Calculated properties

Q: What does rev-vdW-DF2 give for CdI2-type silicon(IV) sulfide (P-3m1) (+2.25% strain applied along the [11-20] axis) (remark: without LO-TO splitting)?
A: The highest zone-center phonon is 549 cm-1.
Experimentally, unstrained SiS2 (bulk chain structure of edge-sharing tetrahedra, Ibam) has a highest zone-centre phonon of 630 cm⁻¹ (Raman).

Q: What does r2SCAN meta-GGA give for fluorite-type CoSi2 (Fm-3m) (+4.5% shear strain between [110] and [001])?
A: The mean distance to the nearest neighbour is 2.282 Å, the shortest distance from Si to its first shell of neighbours is 2.282 Å and the longest distance from Si to its first shell of neighbours is 2.320 Å.

Task: estimate the M06-SX result for rock-salt indium monophosphide (-2.25% strain applied along the [111] axis).
Answer: density of states within about 0.2 eV of the Fermi level 0.355 states/eV per atom, mean Fermi velocity 8.920 10⁵ m/s, energy relative to the unstrained cell 2.732 meV/atom and uniaxial stress, positive in tension -1.591 GPa

Task: estimate the HSE06 hybrid DFT result for 1T-palladium diselenide (P-3m1) (at p = 15 GPa).
Answer: density of states within about 0.2 eV of the Fermi level 0.300 states/eV per atom and mean Fermi velocity 6.352 10⁵ m/s

Task: estimate the mBJ result for Mg2OS (Pmmn).
Answer: theoretical smallest direct gap 4.786 eV

Task: estimate the r2SCAN meta-GGA result for BaSn2 (P-3m1).
Answer: density 5.773 g/cm³, mean distance to the nearest neighbour 3.140 Å, lattice constant a 4.706 Å, lattice constant c 5.620 Å and mean distance from the Sn site to its 3 nearest neighbours 2.952 Å
As measured, BaSn2 (P-3m1) has a = 4.655 Å (EuGe2-type hexagonal (hP3), powder X-ray diffraction).

Q: What does DFT-LDA give for MgSnSi2Sb4 (I-4) (remark: doubtful: it relaxed to a cell whose proportions differ from the given one's by over 8%)?
A: The theoretical band gap is 0.00 eV.

Q: What does HSE06 hybrid DFT give for KNaLi2Se2 (P4mm) (using the KNaLi2S2 cell parameters)?
A: The theoretical band gap is 3.48 eV.

Task: estimate the PET-OMAD-S (machine-learned potential) result for Rb3PSe4 (I-43m).
Answer: volume 33.7 Å³/atom

Task: estimate the EV93 result for RbVCl6 (F-43m).
Answer: theoretical smallest direct gap 1.084 eV

Q: What does WC give for Ru4AlGe3 (Im-3m)?
A: The theoretical band gap is 0.00 eV.

Q: What does DFT (PBEsol) give for Al4Pb (I4/m)?
A: The density of states within about 0.2 eV of the Fermi level is 0.441 states/eV per atom.

Task: estimate the PBEsol+D3(BJ) result for Mg5SeS2Te2 (Imm2).
Answer: formation energy -1.12 eV/atom

Task: estimate the OFR2 result for dihafnium nitride (Hf2N) (Pnnm).
Answer: volume 15.0 Å³/atom

Task: estimate the DFT (PBEsol) result for TaNi2Si2 (I4/mmm).
Answer: volume 12.6 Å³/atom

Task: estimate the PBE0 result for KNa2LaI6 (R3) ((0001)-plane biaxial strain: +1.5%, cell clamped out of plane).
Answer: theoretical band gap 5.28 eV

Task: estimate the HSE06 hybrid DFT result for Na2SiN2 (C2/m) (on the lattice of Na2CN2).
Answer: theoretical smallest direct gap 2.601 eV

Task: estimate the DFT (PBEsol) result for Hf2TiRu3Fe3Ge3 (Imm2) (remark: doubtful: the gap is so narrow that the bands may be crossed or inverted).
Answer: theoretical band gap 0.02 eV

Task: estimate the HSE06 hybrid DFT result for In4PAsSb2 (R3m).
Answer: formation energy -0.24 eV/atom

Q: What does PET-OMat-S (machine-learned potential) give for Ti2RhPtZn2 (P-6m2) (remark: without LO-TO splitting)?
A: The highest zone-center phonon is 274 cm-1.

Task: estimate the WC result for CrIr3 (Pm-3m).
Answer: magnetic moment 0.27 μB/atom

Task: estimate the r2SCAN meta-GGA result for ordered Si0.75Ge0.25O2 (Pmmm).
Answer: lowest optical phonon at the zone centre (negative if imaginary) 203.2 cm⁻¹, mean lattice thermal conductivity at 300 K 49.96 W/(m K) and mean lattice thermal conductivity at 300 K with a single isotope of each element 51.78 W/(m K)

Q: What does MACE-MPA-0 (machine-learned potential) give for B5Bi2As2Sb (R3m) ((0001) biaxial strain, ε = +2%) (remark: without LO-TO splitting)?
A: The highest zone-center phonon is 489 cm-1.

Q: What does PET-OMAD-S (machine-learned potential) give for Ga5Al2P3Sb4 (R3m) ((0001) biaxial strain, ε = +3%)?
A: The lowest optical phonon at the zone centre (negative if imaginary) is 28.46 cm⁻¹.